DFT results

| Crystal | Space group | Case | Theory | Remark | Result | experiment |
|---|---|---|---|---|---|---|
| BaFeTeO6 | P312, #149 | (11-20) facet, 10.2 Å thick film | r2SCAN | - | surface formation energy 0.75 J m-2 | - |
| NbNi3 | P63/mmc, #194 | - | HSEsol | - | Debye temperature derived from elastic moduli 494.9 K | - |
| Ra2CaPtO6 | Fm-3m, #225 | - | mBEEF | - | electronic density of states near the Fermi level (within about 0.4 eV) 0.665 states/eV per atom | - |
| TiMo6 | C2/m | - | EAM (force field) | - | atomic volume 15.9 Å3/atom | - |
| ZnRu15Si16 | Fm-3m | - | LDA | - | electronic density of states near the Fermi level (within about 0.4 eV) 0.230 states/eV per atom | - |
| pyrochlore-type In2Si2O7 | - | W incorporated on the In sublattice, substitution level 1/8 | PBEsol | doubtful: the moment doesn't fit the electron count, so bands are partly filled on this k-mesh | net spin magnetic moment per cell 1.57 μ_B; highest spin moment of any atom 0.809 μ_B | - |
| Hf2ZrTiSi8 | C222, #21 | neutral Si vacancy (next to 2 Hf, 9 Si, 1 Ti and 2 Zr), 24-site supercell | PBEsol | - | electronic density of states near the Fermi level (within about 0.4 eV) 0.441 states/eV per atom | - |
| Hf12In3Ga | P4/mmm, #123 | - | r2SCAN | - | electronic density of states near the Fermi level (within about 0.4 eV) 0.783 states/eV per atom | - |
| V8Mo3 | C2/m, #12 | (110) facet, 7.9 Å thick film | rMS-RPBEl | doubtful: it includes the strain energy of another functional's geometry | surface formation energy 2.96 J m-2 | - |
| GeSi8C | R3m, #160 | Pb incorporated on the Si sublattice (site 1 of 8), substitution level 1/32 | HSE12s | - | electronic density of states near the Fermi level (within about 0.4 eV) 0.057 states/eV per atom | - |
| Au3Ag | P63/mmc, #194 | (0001) facet, 4.8 Å thick film | HSE06 | doubtful | electronic density of states near the Fermi level (within about 0.2 eV) 0.176 states/eV per atom | - |
| Mg2GeSi2O8 | C2/m, #12 | neutral O vacancy (site 2 of 4), 26-site supercell | AK13 | - | computed widest gap in the density of states around EF 4.467 eV; computed electronic gap between occupied and empty levels 4.467 eV | - |
| SnSi2 | Pm, #6 | - | r2SCAN | - | lattice parameter a 7.135 Å; lattice parameter b 4.108 Å; c lattice constant 10.05 Å | - |
| Au2SbTe | R-3m, #166 | - | MACE-MPA-0 (machine-learned potential) | - | lowest optical-branch frequency at the BZ center (negative for an imaginary mode) 31.10 cm-1 | - |
| MgY3Ir3Zn2 | Amm2, #38 | (010) facet, 18.3 Å thick film | SG4 | - | electronic density of states near the Fermi level (within about 0.2 eV) 0.438 states/eV per atom | - |
| stannite Cu2CdGeS4 | - | - | PET-OMat-S+D3(BJ) (machine-learned potential) | - | atomic volume 19.5 Å3/atom | Cu2CdGeS4 (Pmn21): volume = 19.85 Å³/atom (diffraction) |